Computed values

Formula & Space group & Case & Functional & Result & experiment \\
\hline
Hf3Co4Al & R-3m, rhombohedral & - & LAK & net moment 0.38 μB per atom & - \\
Cs2SI2Br4 & I4/mmm & - & WC & mean electron mass 0.39 electron masses & - \\
Cu2HgGeSe2Te2 & Amm2, orthorhombic & [100] axis strained uniaxially by +1.2% & DFT-r2SCAN & energy relative to the unstrained cell 0.617 meV/atom; uniaxial stress, positive in tension 0.707 GPa & - \\
BaCaAl4O8 & Pm, monoclinic & -2.25% biaxial (100) strain at constant perpendicular cell length & DFT-r2SCAN & median energy of the optical transitions 12.74 eV; energy relative to the unstrained cell 13.45 meV/atom; mean in-plane stress, positive in tension -8.619 GPa & - \\
beryllium nitride & P63/mmc, hexagonal & +3% biaxial (0001) strain at constant perpendicular cell length & DD-r²SCANH & theoretical smallest direct gap 6.742 eV & Be3N2 (Ia-3): band gap 3.8 eV (film, ellipsometry) \\
Si2CGe & Pmc21, orthorhombic & biaxially strained by -0.5% in the (100) plane & SCAN & density of states within about 0.2 eV of the Fermi level 0.060 states/eV per atom & - \\
Ga5AlN3As3 & P3m1, trigonal & biaxially strained by -2.4% in the (0001) plane & DFT-PBEsol & density of states within about 0.4 eV of the Fermi level 0.173 states/eV per atom; energy relative to the unstrained cell 11.53 meV/atom; mean in-plane stress, positive in tension -4.745 GPa & - \\
La3TaS7 & Cmcm & +1% biaxial strain in the (001) plane & mBEEF & theoretical band gap 1.52 eV & - \\